Q: What does HSE06+D3(BJ) give for the sodium cadmium iodide NaCdI3 in C2/m?
A: The volume is 34 Å³ per atom.

Task: estimate the hybrid DFT (HSE06) result for the Mg-Zn-Zr-Bi compound MgZn3Zr4Bi4 in I4mm.
Answer: volume 23 Å³ per atom

Task: estimate the DFT-PBEsol result for the molybdenum germanide MoGe in P2_13.
Answer: volume 15 Å³ per atom

Task: estimate the hybrid DFT (HSE06) result for the Rh-Pb compound Rh5Pb in R32.
Answer: volume 15 Å³ per atom

Q: What does DFT-PBEsol give for AlPO4 in I-4?
A: The volume is 16 Å³ per atom.
When AlPO4 (I-4) is measured, the volume is 12.94 Å³/atom (diffraction).

Task: estimate the r2SCAN+SOC result for ZrTa2W3 in P2/m.
Answer: volume 17 Å³ per atom

Q: What does GFN1-xTB (tight binding) give for In3Al3NP5 in P3m1 (pressure: 1.5 GPa)?
A: The volume is 22 Å³ per atom.

Task: estimate the N12 result for the tin lead oxide Sn2PbO6 in Cm.
Answer: volume 13 Å³ per atom